Nb3Ga2 (P4/mbm): theory against experiment

Lattice constant c: calculated: PBEsol 3.477 Å; r2SCAN 3.508 Å; PBE 3.516 Å | expt.: 3.5 Å (diffraction)
Lattice constant a: calculated: PBE 6.945 Å; PBEsol 6.875 Å; r2SCAN 6.901 Å | expt.: 6.922 Å (diffraction)
Volume: calculated: PET-MAD-S 1.6 (machine-learned potential) 16.75 Å³/atom; HSE06 16.62 Å³/atom; PET-OMAD-S (machine-learned potential) 16.4 Å³/atom; PBE 16.95 Å³/atom; MACE-MPA-0 (machine-learned potential) 16.91 Å³/atom; rSCAN 16.7 Å³/atom; SOGGA 16.27 Å³/atom; r2SCAN+rVV10 16.61 Å³/atom; r2SCAN 16.74 Å³/atom; PET-OMat-S (machine-learned potential) 17.06 Å³/atom; HSE03 16.66 Å³/atom; LDA 16.03 Å³/atom; PBEsol 16.4 Å³/atom | expt.: 16.77 Å³/atom (diffraction)